First-principles data

We ran HSE12s+SOC on In₂AlBi₃ (space group Cm) and found that its average volume per atom is 29.0 Å³ per atom.
We ran DFT-r2SCAN on FeNi2Te4 (space group C2/m) (at 7.5 GPa) and found that its average volume per atom is 18.6 Å³ per atom.
When NaGeP (space group R3m) is calculated with SevenNet-l3i5+D3(BJ) (machine-learned potential), the average volume per atom is 20.7 Å³ per atom.
When GaB₇N₈ (space group P3m1) is calculated with PET-MAD-S 1.6 (machine-learned potential), the average volume per atom is 6.5 Å³ per atom.
We ran DFT-r2SCAN on Mg3Ta2NbPt6 (space group Cmmm) and found that its average volume per atom is 15.8 Å³ per atom.
When chalcopyrite BeSiN₂ (under biaxial strain of -1% in the (110) plane) is calculated with mBEEF, the average volume per atom is 8.1 Å³ per atom. When unstrained BeSiN2 (Pna21) is measured, the volume is 8.36 Å³/atom (diffraction).
We ran AM05 on Mg₃GaN (space group Pm3̄m) and found that its average volume per atom is 15.5 Å³ per atom.
When TiSiC₂ (space group P3m1) (under 6 GPa pressure) is calculated with DFT-r2SCAN, the average volume per atom is 11.3 Å³ per atom.
When ordered HgSe₀.₄Te₀.₆ (space group R3m) (ε_[11̄00] = +0.75%, uniaxial) is calculated with Stillinger-Weber (force field), the average volume per atom is 31.5 Å³ per atom.
When Cd₂SnPbGe₂P₂As₂ (space group P1) (under biaxial strain of -0.8% in the (100) plane) is calculated with MACE-MPA-0 (machine-learned potential), the average volume per atom is 24.8 Å³ per atom.
When LaY₂AlN (space group P4/mmm) is calculated with DFT-PBEsol, the average volume per atom is 22.6 Å³ per atom.
When NaCdP (space group P6₃/mmc) is calculated with PBEsol+D3(BJ) (remark: doubtful: it relaxed to a cell whose proportions differ from the given one's by over 8%), the average volume per atom is 20.1 Å³ per atom.